Calculated properties

LDA gives Co$_3$GeSi$_4$ [R3, No. 146] a volume of 11.7 Å³ per atom. LDA predicts that AsISn$_2$ [Pmc2$_1$, No. 26] (-0.8% uniaxial deformation along [001]) has a density of states within about 0.2 eV of the Fermi level of 0.220 states/eV per atom. PBEsol predicts that L12 Al$_3$Lu (under biaxial strain of -1% in the (001) plane) (remark: without LO-TO splitting) has a highest zone-center phonon frequency of 297 cm⁻¹. PBE gives a sheet of S$_6$SnZr$_2$ a hole mass (harmonic mean over directions) of 0.328 m_e. PBEsol+U predicts that CsMo$_2$O$_8$V [P$\bar{3}$m1, No. 164] has a net magnetic moment of 0.17 μB per atom. PW91 gives a sheet of chromic bromide (CrBr$_3$) a net magnetic moment of 0.75 μB per atom. HSE06@PBE predicts that ordered In$_{1.5}$Al$_{0.5}$O$_3$ [R3, No. 146] has a calculated band gap of 3.11 eV. PBE+D3(BJ) gives HfZrS4 [P2/m] (+2% biaxial strain in the (100) plane) (remark: doubtful) a mean electron effective mass of 0.66 electron masses. PBEsol predicts that a sheet of SnSc2Te4 has a mean distance to the nearest neighbour of 2.927 Å, a height between the outermost atoms of 10.56 Å, a lattice constant a of 4.179 Å and a mean distance from the Sc site to its 6 nearest neighbours of 2.933 Å. PBE gives B$_2$Mn$_{13}$Y$_3$ [C222, No. 21] a formation energy of -0.04 eV per atom. r²SCAN gives Al5P4As [I-4] (+1.2% uniaxial strain along [001]) a lattice constant a of 8.683 Å, a lattice constant c of 5.575 Å, a density of 2.637 g/cm³, a mean distance to the nearest neighbour of 2.381 Å, a shortest distance from Al to its first shell of neighbours of 2.373 Å and a longest distance from Al to its first shell of neighbours of 2.446 Å. PBE predicts that MnNd$_{22}$Os$_7$ [Fm$\bar{3}$m, No. 225] has a volume of 27.1 Å³ per atom. PBE+D3(BJ) gives AgCu$_7$O$_4$ [R$\bar{3}$m, No. 166] (remark: doubtful: it includes the strain energy of another functional's geometry) a formation energy of -0.23 eV per atom. PBE predicts that B$_3$GaP$_4$ [P$\bar{4}$3m, No. 215] has a formation energy of -0.20 eV per atom. PW91 gives alpha-caesium tin iodide [Pm$\bar{3}$m, No. 221] (+1.6% uniaxial deformation along [001]) an energy relative to the unstrained cell of 1.308 meV/atom and a uniaxial stress, positive in tension of 0.518 GPa. PET-OMat-S (machine-learned potential) predicts that δ-titanium(II) hydride (under biaxial strain of -2.25% in the (110) plane) has a lowest optical phonon at the zone centre (negative if imaginary) of 1064 cm⁻¹. GFN1-xTB (tight binding) predicts that NiSi2 [Fm-3m] (+3% biaxial strain in the (001) plane) has a lowest optical phonon at the zone centre (negative if imaginary) of 134.3 cm⁻¹. PBE gives ordered In$_{0.8}$Al$_{0.2}$P [R3m, No. 160] (under biaxial strain of -2.4% in the (10$\bar{1}$0) plane) a lattice constant c of 49.62 Å, a density of 4.349 g/cm³, a mean distance to the nearest neighbour of 2.486 Å, a shortest distance from P to its first shell of neighbours of 2.342 Å, a longest distance from P to its first shell of neighbours of 2.553 Å and a strain normal to the (10-10) plane of 1.791 %. PBE gives ordered Si$_{0.5}$Ge$_{0.5}$ [R$\bar{3}$m, No. 166] (under biaxial strain of -1% in the (0001) plane) a volume of 21.7 Å³ per atom. r²SCAN predicts that C$_2$NbSi [P6$_3$mc, No. 186] has a formation energy of 0.03 eV per atom. PET-OMat-S (machine-learned potential) gives L10 CoPt a lowest optical phonon at the zone centre (negative if imaginary) of 151.0 cm⁻¹. PBE gives CMg$_3$O [Cmme, No. 67] (under 16 GPa pressure) a volume of 12.1 Å³ per atom. MACE-MPA-0 (machine-learned potential) predicts that CHfMoN [P3m1, No. 156] (+2.25% [11$\bar{2}$0]/[0001] shear strain) (remark: doubtful: it relaxed to a cell whose proportions differ from the given one's by over 8%) has an energy relative to the unstrained cell of 1.879 meV/atom and a shear stress of 2.443 GPa. r²SCAN+rVV10 gives CdSe$_2$Sn [P$\bar{6}$m2, No. 187] a lattice constant a of 4.201 Å, a lattice constant c of 17.75 Å, a density of 4.763 g/cm³ and a mean distance to the nearest neighbour of 2.662 Å. HSE06@PBE gives ordered Sn$_{0.5}$Si$_{0.5}$O$_2$ [Cmmm, No. 65] (+2.25% [001]/[010] shear strain) a calculated smallest direct gap of 4.174 eV. PET-OMat-S (machine-learned potential) gives ordered In$_{0.875}$Ga$_{0.125}$As$_{0.75}$Sb$_{0.25}$ [Pm, No. 6] (under biaxial strain of +1.6% in the (100) plane) a volume of 31.2 Å³ per atom. vdW-DF-cx gives manganese silicon nitride (MnSiN$_2$) [Pna2$_1$, No. 33] (AFM, alternating (001) planes) a largest spin moment on one atom of 4.161 μB. SevenNet-0 (machine-learned potential) gives AgF$_3$Rb [I4/mcm, No. 140] (remark: doubtful) a formation energy of -1.84 eV per atom. PBE gives Y4PO4Cl [P2/m] a mean distance from the P site to its 6 nearest neighbours of 2.873 Å. PBEsol predicts that Zr2NiCo3 [R-3m] has a density of states within about 0.2 eV of the Fermi level of 1.253 states/eV per atom, a spin polarisation near the Fermi level of -24.08 % and a largest spin moment on one atom of 0.416 μB. PBE+U gives La2FeAlO6 [P4/mmm] (at 12 GPa) a net magnetic moment of 0.49 μB per atom. LDA predicts that ordered PbS$_{0.5}$Se$_{0.5}$ [P4/nmm, No. 129] has a calculated smallest direct gap of 0.238 eV. Experiment gives PbS0.5Se0.5 (alloy, Fm-3m) a band gap of 0.33 eV (300 K).